{"formula": "scheelite ScVO4", "case": "Ga on the vanadium site, 1 in 8", "observed": "undoped ScVO4 (I41/amd): optical gap = 3.49 eV (77 K, lowest band of the luminescence excitation spectrum)", "xc": "DD-RSH-CAM", "calculated widest gap near the Fermi level [eV]": 2.695, "calculated gap between filled and empty levels [eV]": 0.000, "net spin moment of the cell [μB]": 2, "largest spin moment on one atom [μB]": 0.442}